Computed values

Measurements on Ti (P63/mmc) find a band gap of 0 eV (a metal, no gap). cubic Ti (Pm-3n) was studied in PBEsol+DMFT, where its theoretical band gap equals 0.00 eV.
trigonal NiRu2 (P-3m1) was studied in HISS, where its theoretical band gap equals 0.00 eV.
Within HSE, triclinic GaAlIn2S6 (P1) (in the unit cell of In2AlGaSe6) is found to have a theoretical band gap of 2.72 eV.
trigonal Ta3NbCN3 (P3m1) was studied in r2SCAN+D3(BJ)-ATM, where its theoretical band gap equals 0.00 eV.
Within HSE, HfPt2Se4Te2 (P-3m1) (on the lattice of TiPt2Se4Te2) is found to have a theoretical band gap of 0.00 eV.
Within HISS, cubic AlIn3Sb4 (P-43m) is found to have a theoretical band gap of 1.10 eV.
Ni2CuZn5 (I4/mmm) was studied in HSE, where its theoretical band gap equals 0.00 eV.
Within HSE, HfCuPtPd (Pmmm) is found to have a theoretical band gap of 0.00 eV.
Na2HgGeSSe3 (Cm) was studied in HSE, where its theoretical band gap equals 1.40 eV.
Within HSE06+D3, tetragonal Ba2IBr3 (P-4m2) is found to have a theoretical band gap of 5.21 eV.
Within DD-r2SCANH, orthorhombic HgCs2ClBr3 (Immm) (ε_biax = -0.5% in the (100) plane) is found to have a theoretical band gap of 3.37 eV.
Within GGA-PBEsol, cubic InIrFeZr (F-43m) (in the unit cell of TiFeIrIn) is found to have a theoretical band gap of 0.00 eV.
Within r2SCAN-L, cubic InAu3 (Pm-3m) is found to have a theoretical band gap of 0.00 eV.
Within HSEsol, tetragonal Au2CaSi2 (I4/mmm) is found to have a theoretical band gap of 0.00 eV.
As measured, Cd0.25Zn0.75S (alloy, P63mc) has a band gap of 3.2 eV (film, optical absorption). cubic CdZn3S4 (P-43m) was studied in HSE, where its theoretical band gap equals 2.94 eV.
Within HSE, monoclinic Pt10RhIr (C2/m) (ε_biax = +3% in the (001) plane) is found to have a theoretical band gap of 0.00 eV.
monoclinic In3MgBa2 (Cm) (biaxially strained by +1.5% in the (001) plane, cell otherwise fixed) was studied in mBEEF, where its theoretical band gap equals 0.00 eV.
In the lab, YCuTe2 (low-temperature trigonal, P-3m1) shows a band gap of 0.6 eV (ceramic). YCuTe2 (P2/m) was studied in M05, where its theoretical band gap equals 1.46 eV.
Within B3LYP, tetragonal Li2BaSe2 (I4/mmm) is found to have a theoretical band gap of 3.06 eV.
Experiment gives unstrained Cu3AsSe4 (I-42m) a band gap of 0.88 eV (298 K). Within HSE, Cu3AsSe4 (I-42m) (+1.5% shear strain between [110] and [001]) (remark: doubtful) is found to have a theoretical band gap of 0.38 eV.
TiAl3-type Ga3Nb (+1.6% [001] uniaxial strain) was studied in GGA-PBEsol, where its theoretical band gap equals 0.00 eV.
Within r²SCAN, Y2O2Te (I4/mmm) (on the lattice of La2O2Te) is found to have a theoretical band gap of 1.31 eV.
monoclinic InAgTi2Zr4 (Pm) was studied in GGA-PBEsol, where its theoretical band gap equals 0.00 eV.
Within HSE12s, cubic CuAuScMg (F-43m) is found to have a theoretical band gap of 0.00 eV.
tetragonal Li2Rb2SSe (P4mm) was studied in CAM-B3LYP, where its theoretical band gap equals 6.27 eV.
Within r2SCAN+SOC, monoclinic Ga3InSb2As2 (Pm) (remark: doubtful: so small a gap may close between the k-points) is found to have a theoretical band gap of 0.04 eV.
Within optB88-vdW, tetragonal Nb4Si3GeTe4 (I-42m) is found to have a theoretical band gap of 0.00 eV.
Within HSE12s+SOC, orthorhombic ZrTaC2 (Pmmn) (in the unit cell of TaNbC2) is found to have a theoretical band gap of 0.00 eV.
Within AM05, orthorhombic NiCo2FeB2 (Fmm2) is found to have a theoretical band gap of 0.00 eV.
When unstrained V2Ba3O8 (rhombohedral, R-3m) is measured, the optical gap is 4.0 eV (fundamental absorption boundary, optical absorption). gurimite (V2Ba3O8) (ε_biax = -0.5% in the (0001) plane) was studied in DD-r2SCANH, where its theoretical band gap equals 6.67 eV.
orthorhombic NiCoTiHf (Amm2) (in the unit cell of HfZrCoNi) was studied in HSE, where its theoretical band gap equals 0.00 eV.
monoclinic In2ScS4Br (C2/m) was studied in HSE, where its theoretical band gap equals 1.18 eV.